Calculated properties

crystal; symmetry; system; theory; remark; highest-frequency Γ mode without LO–TO splitting [1/cm]; experiment
As1 Pt5 Sc1; P4/mmm; -; HSE06; without LO-TO splitting; 272; -
Pb5 Se7 Sn2; Immm; 43% unlike-species pairs, Immm ordering; PET-OMAD-S (machine-learned potential); without LO-TO splitting; 140; -
Ge1 Mg1 Se2; Cmc21; -; PET-OMat-S (machine-learned potential); without LO-TO splitting; 293; -
In2BAl2P5; I-4m2; -; MACE-MPA-0 (machine-learned potential); without LO-TO splitting; 454; -
MnFePd2; I4/mmm; -; PBEsol; "not the ground state; doubtful: it relaxed to a cell whose proportions differ from the given one's by over 8%; without LO-TO splitting"; 245; -
Cu1 Ir3 Mn4 Rh4 Si4; P-43m; -; MACE-MPA-0 (machine-learned potential); without LO-TO splitting; 341; -
O3-lithium chromium oxide; -; -; MACE-MPA-0 (machine-learned potential); "not the ground state; without LO-TO splitting"; 512; highest zone-centre phonon 589 cm⁻¹ (powder, Raman scattering at ambient conditions)
As6 Ba4 Bi1 Cu8 Sn1; I-42m; -; PET-OMat-S (machine-learned potential); without LO-TO splitting; 178; -
Al1 Ga1 In1 Sb3; Cm; ε = +3% along [001], all other strain components zero; r2SCAN; without LO-TO splitting; 300; -
Ge6 Li1; Cmcm; -; PET-OMat-S (machine-learned potential); without LO-TO splitting; 262; -
Ti4InC2O; P-6m2; -; PBEsol; without LO-TO splitting; 681; -
Cd1 O6 Sc2 Si1; R3; -; MACE-MPA-0 (machine-learned potential); without LO-TO splitting; 722; -
Co1 Ni6 Zr1; P4/mmm; -; EAM (force field); without LO-TO splitting; 329; -
Al5 As6 Ga1; Pmm2; +2.4% biaxial strain parallel to (001); PBEsol; without LO-TO splitting; 362; -
PtNi2Cu2Al5; P4mm; -; PBEsol; without LO-TO splitting; 370; -
Pd1 Ru3 Ti8; P4/mmm; -; r2SCAN; without LO-TO splitting; 337; -
Mn1 Sn2 Zr6; P-62m; -; PBEsol; without LO-TO splitting; 212; -
CH3F2NOS; P-1; under an applied pressure of 0.5 GPa; r2SCAN+D3(BJ); without LO-TO splitting; 3161; -
Co2Cu4AgMg; Pmm2; -; MACE-MPA-0 (machine-learned potential); without LO-TO splitting; 269; -
In4NP2As; P3m1; -; MACE-MPA-0 (machine-learned potential); without LO-TO splitting; 509; -
ordered Pb3MgTe0.5S0.5Se3; I4mm; -; SevenNet-0 (machine-learned potential); without LO-TO splitting; 244; -
Mo1 P2 Re1; P63/mmc; -; HSE06; without LO-TO splitting; 453; -
Ba1 Br1 Sb1 Sr1; R3m; -; SevenNet-0 (machine-learned potential); without LO-TO splitting; 123; -
Al2 Cu3 Pt3; Pmmm; -; PBEsol; without LO-TO splitting; 339; -